crystal	symmetry	system	expt.	theory	remark	result
CdTe	-	-	bulk modulus = 43.7 GPa	PBEsol	-	bulk modulus 42 GPa
perovskite KMgF3	Pm-3m, no. 221	-	shear modulus = 48.8 GPa, C11 = 138 GPa, C12 = 44.1 GPa (298 K, ultrasonic pulse superposition), C44 = 50 GPa (298 K, ultrasonic pulse superposition)	PBE	-	Hill-averaged shear modulus GH 43.08 GPa; VRH Young's modulus 106.3 GPa; stiffness matrix element C11 122.5 GPa; stiffness matrix element C12 38.74 GPa; stiffness matrix element C44 43.89 GPa
rock-salt CaS	Fm-3m, no. 225	+1.6% (111) biaxial strain, out-of-plane dimension fixed	unstrained CaS (Fm-3m): band gap = 4.41 eV	PBEsol	-	computed energy band gap 2.21 eV
scheelite-type PbMoO4	-	-	volume = 14.90 Å³/atom (diffraction)	PBEsol	-	V/N 14.7 Å^3/atom
antifluorite Li2Te	-	-	-	PBEsol on HSE06 bands + SOC	-	electron mobility averaged over all directions at 300 K 125.7 cm2/V·s; orientation-averaged mobility of holes at 300 K 49.40 cm2/V·s
layered LiRhO2	R-3m, no. 166	biaxially strained by -1% in the (0001) plane	-	HSE06@PBE	-	computed minimum direct band gap 3.287 eV
AlInN2	Cm	-	-	PET-OMAD-S (machine-learned potential)	-	Hill-averaged shear modulus GH 74.38 GPa; VRH Young's modulus 193.3 GPa; highest zone-center phonon frequency of the computed cell 695.5 cm^-1; enthalpy of mixing ΔH_mix from the P63mc end members InN and AlN 67.66 meV per atom; Hill-averaged Poisson ratio 0.299; Vickers hardness (empirical model) 11.23 GPa
TaW3	Pm-3m, no. 221	lattice parameters set to TaCo3 values	-	PET-OMAD-S (machine-learned potential)	without LO-TO splitting	highest Γ-point phonon frequency 369 cm^-1